Simulation summary

crystal & space group & system & lab value & method & remark & magnetic moment per atom [μ_B/atom] \\
\hline
hexagonal Mn5Si3 & P63/mcm & - & - & DFT (LDA) & - & 0.00 \\
haydeeite (Cu$_3$Mg(OH)$_6$Cl$_2$) & - & - & - & r2SCAN+D4 & - & 0.17 \\
marokite (CaMn$_2$O$_4$) & - & - & - & vdW-DF2 & in its own antiferromagnetic order & 0.00 \\
EuGa$_2$Se$_4$ & Fddd & - & - & RPBE & - & 0.00 \\
pyrite-type ruthenia & - & - & - & revPBE+D3 & - & 0.00 \\
NbCo$_3$ & P6$_3$mc & - & NbCo3 (C15, Fd-3m): saturation moment per atom = 0.128 μB & optB88-vdW & - & 0.48 \\
red bronze KMo$_3$O$_9$ & C2/m & - & - & BLYP & it relaxed far from the starting structure & 0.00 \\
copper(II) aluminate spinel & - & - & - & r2SCANh & in its own antiferromagnetic order & 0.00 \\
hcp lutecium & - & - & - & vdW-DF3-opt2 & - & 0.00 \\
Heusler Co$_2$FeGe & - & - & saturation moment per atom = 1.43 μB (L2_1) & revPBE+D3 & - & 1.39 \\
gadolinium hexaboride (GdB$_6$) & Pm$\bar{3}$m & - & - & PBE0 & in its own antiferromagnetic order & 0.00 \\
Th3P4-type Nd$_3$Te$_4$ & - & - & - & optB86b-vdW & 4f moments left out & 0.00 \\
C15 HfV$_2$ & - & - & - & rev-vdW-DF2 & - & 0.00 \\
β-triniobium octabromide & - & - & - & B3LYP & it relaxed far from the starting structure; in its own antiferromagnetic order & 0.00 \\
fluorite terbium(IV) oxide & Fm$\bar{3}$m & 4f electrons in the valence & - & HSEsol & in its own antiferromagnetic order & 0.00 \\
B2 RuGa & Pm-3m & - & - & r2SCAN0 & - & 0.11 \\
CdCl2-type CoCl2 & R-3m & - & - & vdW-DF2 & in its own antiferromagnetic order & 0.00 \\
LaVI5O16 & P21/c & - & - & r2SCAN+rVV10 & - & 0.04 \\
CuF & F-43m & - & - & DFT (r2SCAN) & - & 0.00 \\
V$_2$GeC MAX phase & - & - & - & OFR2 & - & 0.00 \\
mercury thiochromite (HgCr$_2$S$_4$) & Fd$\bar{3}$m & - & saturation moment per atom = 0.8571 μB (2 K, SQUID magnetometry) & LAK & - & 0.86 \\
jacobsite (manganous ferrite) & - & - & saturation moment per atom = 0.629 μB (spinel) & optB86b-vdW & - & 0.71 \\
gadolinium monosilicide (GdSi) & Pnma & - & saturation moment per atom = 3.65 μB (single crystal, in a saturating field, 4.2 K, pulsed-field magnetization up to 40 T) & vdW-DF-cx & in its own antiferromagnetic order & 0.00 \\
trieuropium tetrasulfide (Eu$_3$S$_4$) & I$\bar{4}$3d & - & - & HSE06+D3 & - & 2.71 \\
tetragonal caesium superoxide & - & - & - & vdW-DF2 & in its own antiferromagnetic order & 0.00 \\
B2 cobalt monoaluminide & - & - & - & revPBE & - & 0.00 \\
cobaltous bromide (CoBr$_2$) & P$\bar{3}$m1 & - & - & r2SCAN+rVV10 & in its own antiferromagnetic order & 0.00 \\
La5Ge3 & P63/mcm & - & - & BLYP & - & 0.00 \\
molybdenum (Mo) & - & - & - & AM05 & - & 0.00 \\
LuCoC$_2$ & Amm2 & - & - & BEEF-vdW & - & 0.00 \\
rhombohedral chromic bromide & - & - & saturation moment per atom = 0.75 μB (extrapolated to 0 K) & PBE0 & - & 0.75 \\
hexagonal manganese monoarsenide & - & - & saturation moment per atom = 1.65 μB (0 K, absolute saturation) & r2SCAN+rVV10 & - & 1.81 \\